Rh2LaGe7 (Cmmm, No. 65); DFT (r2SCAN); cell volume per atom: 19.9 Å³/atom
molybdenum trioxide (MoO3) (Ima2, No. 46); r2SCAN+rVV10; cell volume per atom: 13.4 Å³/atom; vs experimental value: MoO3 (Pnma): volume = 12.69 Å³/atom (diffraction)
AlPd2Ca2 (C2/c, No. 15); DFT (r2SCAN); cell volume per atom: 21.7 Å³/atom
Ho2Sb5 (P2_1/m, No. 11); r2SCAN+rVV10; cell volume per atom: 27.9 Å³/atom; vs experimental value: volume = 27.37 Å³/atom (diffraction)
tetragonal BiCoO3 (P4mm); r2SCAN+U; cell volume per atom: 13.2 Å³/atom
KB2F7 (C2); r2SCAN+rVV10; cell volume per atom: 13.5 Å³/atom
LiSn2Se3 (C2/m); r2SCAN+rVV10; cell volume per atom: 23.7 Å³/atom
IrSbSe (Pmn2_1, No. 31); r2SCAN+rVV10; cell volume per atom: 20.7 Å³/atom
ZrOF2·6H2O (P2/m, No. 10); r2SCAN+rVV10; cell volume per atom: 9.1 Å³/atom
Zn4MgSrP4 (P2/m, No. 10); DFT (r2SCAN); cell volume per atom: 19.0 Å³/atom
PbSb2Te4 (R-3m); r2SCAN+rVV10; cell volume per atom: 33.0 Å³/atom
InRhS2 (R3m); DFT (PBE); cell volume per atom: 20.0 Å³/atom
Ge2AsP3 (Pnma); DFT (r2SCAN); cell volume per atom: 23.9 Å³/atom
LiI·H2O (Pmma, No. 51); r2SCAN+D4; cell volume per atom: 15.3 Å³/atom
Sc2HfSe4 (P2/c); r2SCAN+rVV10; cell volume per atom: 22.1 Å³/atom
In3NaSe3 (Pnnm, No. 58); r2SCAN+rVV10; cell volume per atom: 26.7 Å³/atom